formula & space group & system & functional & average volume per atom [Å³/atom] & measured \\
\hline
Mg$_{2}$CaSb$_{2}$ & P$\bar{3}$m1 & -0.75% equibiaxial strain in (0001) & LDA & 26.8 & unstrained Mg2CaSb2 (P-3m1): volume 28.51 Å³/atom (diffraction) \\
rocksalt germanium carbide & - & - & r²SCAN & 10.3 & - \\